Computed values

When Pb3SiO (Pm-3m) is calculated with MACE-MPA-0 (machine-learned potential), the mean atomic volume is 24.9 A^3/atom.
We ran rev-vdW-DF2 on HfTiVSe6 (P3m1, trigonal) and found that its mean atomic volume is 22.0 A^3/atom.
We ran r2SCAN on MgPd5 (R32, rhombohedral) and found that its mean atomic volume is 15.2 A^3/atom.
We ran PBEsol on ordered AgTlS1.5Te0.25Se0.25 (P1, triclinic) (+3.6% uniaxial strain along [001]) and found that its mean atomic volume is 26.5 A^3/atom.
In the lab, unstrained C11H13ClN2O (P-1) shows a volume of 9.93 Å³/atom (296 K, diffraction). When C11H13ClN2O (P-1, triclinic) (+1% uniaxial strain along [100]) is calculated with rVV10, the mean atomic volume is 9.5 A^3/atom.
We ran r2SCAN on ordered PbS0.25Se0.5Te0.25 (Cccm, orthorhombic) and found that its mean atomic volume is 30.2 A^3/atom.
We ran PBEsol on SnCd3Se4 (I4/mmm) (-2% biaxial strain in the (001) plane) and found that its mean atomic volume is 22.6 A^3/atom.
When Ga6AlBN4As4 (P1, triclinic) (+1.5% biaxial strain in the (001) plane) is calculated with PBEsol, the mean atomic volume is 15.8 A^3/atom.
When SiSeS (P2/m, monoclinic) is calculated with PBEsol, the mean atomic volume is 18.5 A^3/atom.
We ran PET-OMat-S (machine-learned potential) on Au5Ag4Sb (P3m1, trigonal) (at 8 GPa) and found that its mean atomic volume is 19.5 A^3/atom.
We ran PBEsol on Hf3TiPt6 (Amm2) (+1% biaxial strain in the (001) plane) and found that its mean atomic volume is 17.0 A^3/atom.
When MgHg5Te6 (P3m1, trigonal) is calculated with r2SCAN, the mean atomic volume is 35.3 A^3/atom.